* Al4CuLa2Pd in Amm2, No. 38: HSE volume 21 Å³/atom
* Ga2MgSeTe3 in P1, No. 1: r²SCAN volume 31 Å³/atom
* tetragonal As2BaNi2 in I4/mmm, No. 139: optB86b-vdW volume 20 Å³/atom
* PtSe6Sn2 in P-31m, No. 162, biaxially strained by +0.75% in the (0001) plane: rev-vdW-DF2 volume 26 Å³/atom
* CaP2Ru2 in Fmmm, No. 69: HSE12s volume 16 Å³/atom
* AgNO3 in R-3c, No. 167: PBEsol+U volume 13 Å³/atom; vs expt.: AgNO3 (Pbca): volume = 12.97 Å³/atom (diffraction)
* chalcopyrite AgGaSe2: PET-MAD-S 1.6 (machine-learned potential) volume 25 Å³/atom; vs expt.: volume = 24.26 Å³/atom (diffraction)
* Ga3Mg in Pm-3m, No. 221: MACE-MPA-0 (machine-learned potential) volume 19 Å³/atom
* Pt3Si in I4/mcm: r²SCAN volume 15 Å³/atom
* α-P2W: PET-OMAD-S (machine-learned potential) volume 14 Å³/atom; vs expt.: volume = 14.60 Å³/atom (diffraction)
* GeMg2Rh2 in C2/m, No. 12: HSE12s volume 17 Å³/atom
* ordered SrS0.5Te0.5 in P4/mmm, No. 123: r²SCAN volume 33 Å³/atom
* AlAuCd2Se4 in I-42m, No. 121: r2SCAN+D3(BJ) volume 26 Å³/atom
* Y2PdAg in P4/mmm, -2% biaxial strain in the (110) plane: PET-OMat-S (machine-learned potential) volume 22 Å³/atom
* Cs2LuS4Y in P-3m1, No. 164: LDA volume 26 Å³/atom
* ordered RbCl0.25Br0.75 in Pm-3m, No. 221, +2.4% uniaxial deformation along [110]: PBEsol+D3(BJ) volume 37 Å³/atom